First-principles data

| compound | symmetry | functional | remark | result | lab value |
|---|---|---|---|---|---|
| NiSi | P4/nmm | PET-OMat-S (machine-learned potential) | without LO-TO splitting | highest optical phonon frequency at Γ 411 cm-1 | NiSi (Pnma): highest zone-centre phonon = 398 cm⁻¹ (film, Raman scattering at room temperature) |
| RbKBaSrBr6 | R3 | DFT (PBEsol) | - | static dielectric constant 6.1 | - |